Computed values

rhombohedral ordered Cd0.2Zn0.8S (No. 160) / Stillinger-Weber (force field) (remark: without LO-TO splitting) / maximum zone-center phonon frequency (no LO-TO splitting): 463 1/cm
monoclinic GeSi2N4 (No. 11), (010) surface, 4.4 Å slab / optB88-vdW / ionization potential (IP): 6.03 eV
Ti2HfCN2 (Imm2), (010) surface, 8.7 Å film / DFT-PBE / DOS within ~0.2 eV of EF: 0.279 states/eV per atom
HfTi5C3N3 (Pm), neutral N-on-C antisite (site 2 of 3), 24-atom cell, from the pure elements / DFT-PBEsol (remark: doubtful: it includes the strain energy of another functional's geometry) / formation energy E_f: -2.52 eV
trigonal titanium tungsten aluminum carbide Ti3W3Al2C4 (No. 164), point defect Hf_W (3-fold site), with 11.1% hafnium / DFT-r2SCAN / DOS within ~0.4 eV of EF: 0.362 states/eV per atom
trigonal NbSi2 (niobium disilicide) (No. 151), point defect Hf_Nb, 1 out of 9 / DFT-PBEsol / DOS within ~0.4 eV of EF: 0.303 states/eV per atom
In2Sb2TeSe5, ultrathin sheet / DFT (LDA) (remark: doubtful) / ionization potential (IP): 5.58 eV
GeTiO3, point defect Li_Ge in a sheet, 1 out of 6 / SCAN (remark: doubtful) / theoretical maximum gap around the Fermi energy: 0.968 eV
VSe2 (vanadium diselenide), point defect Nb_V in a sheet, 25% Nb-doped, at an in-plane biaxial strain of +1.5% / DFT-PBE (remark: not the ground state; doubtful) / work function φ: 4.98 eV
trigonal ordered Sn0.25Si0.25Ge0.5 (No. 156), (11-20) surface, 6.2 Å slab, dangling bonds saturated with H / DFT-PBEsol / surface formation energy with respect to the bulk and H2 molecules: 0.265 J/m^2
WMoB4 (R3m), (11-20) surface, 6.0 Å film / DFT-PBEsol / ⟨dNN⟩: 1.880 Å / height difference between the highest and lowest nuclei in the film: 4.652 Å / shortest interatomic distance: 1.655 Å
LaB4C2 (Amm2), neutral C vacancy, 28-atom cell / DFT-PBE / mean radial displacement of the defect's first coordination shell (positive outward): 0.028 Å / maximum change in position of a host atom: 0.308 Å
BN (F-43m) / DFT-r2SCAN (remark: doubtful: it includes the strain energy of another functional's geometry) / ΔHf: -1.36 eV/atom [experiment: formation enthalpy = -266.9 kJ/mol (powder, 298.15 K, fluorine bomb calorimetry)]
15R-SiC (R3m), In substituting for Si (site 3 of 5), 1 in 20 / DFT-r2SCAN (remark: doubtful: the moment doesn't fit the electron count, so bands are partly filled on this k-mesh) / total spin moment per cell: 0.778 μB / highest spin magnetic moment among all atomic sites: 0.144 μB
rhombohedral In4Ga4SbAs3Bi4 (No. 160) / DFT-PBEsol / mean atomic volume: 30.9 A^3/atom
monoclinic TaAsO (No. 14), (010) surface, 11.3 Å slab / DFT-r2SCAN / ⟨dNN⟩: 2.165 Å / height difference between the highest and lowest nuclei in the film: 10.06 Å / shortest interatomic distance: 1.858 Å
orthorhombic RuSeTe (No. 31), (100) surface, 5.9 Å slab / DFT-PBE / surface formation energy: 1.10 J/m^2
monoclinic platinum palladium fluoride PtPdF8 (No. 5), (100) surface, 6.7 Å slab / DFT-PBE / ionization potential (IP): 8.65 eV
Sn2SiGeO8 (Immm) / DFT-HSE06 (remark: doubtful: it includes the strain energy of another functional's geometry) / alloy formation enthalpy from the Cmmm parent compounds SnSiO4 and SnGeO4: 3.299 meV per atom
quartz-type gallium arsenate / DFT-r2SCAN / ω_max(Γ) of the simulation cell: 958.7 1/cm
monoclinic Bi2Sb2SeS3Te2 (No. 6), ultrathin sheet, 2-layer-thick film / HSE06@PBE / theoretical lowest direct bandgap: 1.250 eV
h-MgO (P63/mmc), (10-10) surface, 12.1 Å film / DFT-PBEsol / surface formation energy: 1.15 J/m^2 [experiment: MgO (Fm-3m): mean surface energy = 1 J/m² (298 K)]
trigonal AlGa3N3As (No. 156) / DFT-PBEsol / DOS within ~0.4 eV of EF: 0.154 states/eV per atom
In3Ga2 (I4/mmm) / PET-OMat-S (machine-learned potential) (remark: without LO-TO splitting) / maximum zone-center phonon frequency (no LO-TO splitting): 115 1/cm
trigonal lutetium yttrium oxide LuYO3 (No. 156), (11-20) surface, 3.6 Å slab / BLYP / ionization potential (IP): 4.27 eV
rocksalt zirconium nitride, neutral point defect O_i, 32-atom supercell / rSCAN / DOS within ~0.4 eV of EF: 0.310 states/eV per atom
α-Ga2O3 (R-3c), (0001) surface, 9.0 Å film / rVV10 / ionization potential (IP): 7.07 eV
diamond cubic tin, (111) surface, 7.5 Å slab, dangling bonds saturated with H / DFT-PBEsol / distance between the slab's top and bottom atomic planes, not counting H: 4.587 Å / minimum interatomic distance excluding H atoms: 2.805 Å
monoclinic Hf3Si3P8 (No. 5), neutral point defect Hf_Si (6-fold site), 28-atom supercell / DFT-r2SCAN / theoretical HOMO-LUMO energy gap ΔEHL: 0.000 eV
In4Sb2AsP (P-42m), neutral In-on-As antisite, 32-atom cell, from the pure elements / PET-OMat-S (machine-learned potential) / formation energy E_f: 1.45 eV
Mo3S4Se2, sheet / PBE0@PBE (remark: doubtful) / ionization potential (IP): 5.95 eV
orthorhombic intermetallic AgInBi (No. 44), (100) surface, 8.0 Å slab / DFT-r2SCAN / DOS within ~0.2 eV of EF: 0.342 states/eV per atom